Calculated properties

| Compound | Space group | System | Functional | Remark | Result | lab value |
|---|---|---|---|---|---|---|
| NiSbSn | R3̄m | - | GGA-PBEsol | - | reflectance (589 nm) 63.38 %; refractive index at a wavelength of 589 nm 2.594; extinction coefficient k at 589 nm 3.927; refractive index at a wavelength of 193 nm 0.994; extinction coefficient k at 193 nm 2.425 | - |
| Ge2Si11C | Imm2 | - | SCAN+rVV10 | doubtful: the gap is so narrow that the bands may be crossed or inverted | calculated direct gap E_g,dir 0.022 eV | - |
| rock-salt RbH | Fm3̄m | - | WC | - | calculated direct gap E_g,dir 2.749 eV | optical gap = 4.91 eV (at an unstated temperature, by optical transmission) |
| ordered Zr₃Co₂Si₁.₅Ge₁.₅ | Amm2 | - | SevenNet-0 (machine-learned potential) | - | V/N 16.2 Å³/atom | - |
| RbInTe | Cmcm | - | r²SCAN | - | near-Fermi-level density of states (DOS, window half-width ≈ 0.2 eV) 0.062 states/eV per atom | - |
| Cs₂CaZn₂S₄ | C2/m | on the lattice of Cs2CaCd2S4 | optPBE-vdW | - | calculated direct gap E_g,dir 2.224 eV | - |
| Ca₈Co | Fm3̄m | -1.5% uniaxial strain along [110] | HSE | - | E_strained − E_unstrained 0.897 meV per atom; uniaxial stress (tension positive) -0.503 GPa | - |
| Ti3Al | P63/mmc | -0.5% biaxial strain in the (11-20) plane | EAM (force field) | - | V/N 17.1 Å³/atom | unstrained Ti3Al (P63/mmc): volume = 16.72 Å³/atom (300 K, diffraction) |